DFT results

[r²SCAN] Cu4GeO8 [F-43m]: mean atomic volume = 10.5 Å³ per atom
[r²SCAN] ZrCoBi [F-43m]: mean atomic volume = 19.7 Å³ per atom
[r²SCAN+rVV10] Na2LiBe3As3 [P-6m2]: mean atomic volume = 17.8 Å³ per atom
[r²SCAN] TiPdGe [P21/m]: mean atomic volume = 15.5 Å³ per atom [experimental value: TiPdGe (P-62m): volume 15.52 Å³/atom (293 K, diffraction)]
[r²SCAN+U+rVV10] CaCrTeO6 [C2]: mean atomic volume = 12.4 Å³ per atom
[r²SCAN+rVV10] Rb2PtI2Cl4 [I4/mmm]: mean atomic volume = 30.7 Å³ per atom
[r²SCAN] YPtGa2 [Cmcm]: mean atomic volume = 18.3 Å³ per atom
[r²SCAN+rVV10] Na2TcI6 [P-31m]: mean atomic volume = 35.1 Å³ per atom
[r²SCAN] CsHoF4 [C2/m]: mean atomic volume = 20.1 Å³ per atom
[r²SCAN+rVV10] NaCo2RuO6 [R-3]: mean atomic volume = 11.7 Å³ per atom
[r²SCAN+U+rVV10] cobalt manganite [Cm]: mean atomic volume = 10.7 Å³ per atom
[r²SCAN] Tl2U2O7 [C2/m]: mean atomic volume = 18.2 Å³ per atom
[PBE0] lithium aluminum hexafluoride [R3]: mean atomic volume = 9.4 Å³ per atom
[r²SCAN] MnNbO4 [I-4m2]: mean atomic volume = 11.6 Å³ per atom
[r²SCAN] Ag2PdF6 [P-3m1]: mean atomic volume = 12.5 Å³ per atom
[HSE06] lanthanum lutetium oxide [Cmcm]: mean atomic volume = 14.3 Å³ per atom
[HSE06] RaBaPbTeO6 [R3]: mean atomic volume = 16.4 Å³ per atom
[PBE] CrPt3Ge [P4/nmm]: mean atomic volume = 16.1 Å³ per atom
[r²SCANh] KZn4AsP2 [P4/mmm]: mean atomic volume = 20.7 Å³ per atom
[r²SCAN] CeNi3Si2 [Cmmm]: mean atomic volume = 13.8 Å³ per atom
[r²SCANh] lithium boronitride [C2/m]: mean atomic volume = 9.2 Å³ per atom [experimental value: Li3BN2 (P42/mnm): volume 9.45 Å³/atom (diffraction)]
[PBE0] Lu3BO6 [P-62m]: mean atomic volume = 12.4 Å³ per atom
[r²SCAN] Gd2Bi [P4/nmm]: mean atomic volume = 30.6 Å³ per atom
[r²SCAN+rVV10] LaSbOTe2 [R-3m]: mean atomic volume = 27.7 Å³ per atom
[r²SCAN] Y4AsP2 [I-42d]: mean atomic volume = 22.5 Å³ per atom
[r²SCAN+rVV10] MgTiBr6 [R-3]: mean atomic volume = 26.5 Å³ per atom
[r²SCAN] KAgO [I4/mmm]: mean atomic volume = 22.0 Å³ per atom [experimental value: volume 22.40 Å³/atom (diffraction)]
[PBEsol] LaI3 [P-62m]: mean atomic volume = 58.6 Å³ per atom
[PBE] KBaNbSe4 [P21/m]: mean atomic volume = 34.9 Å³ per atom
[r²SCAN+rVV10] Rb2Ni3As4 [Fmmm]: mean atomic volume = 28.2 Å³ per atom
[r²SCAN+U+rVV10] TiVMo2O6 [R3]: mean atomic volume = 11.1 Å³ per atom
[r²SCAN+U+rVV10] Mn9Al2Si8O24(OH)8 [P-1]: mean atomic volume = 10.3 Å³ per atom [experimental value: volume 10.39 Å³/atom (diffraction)]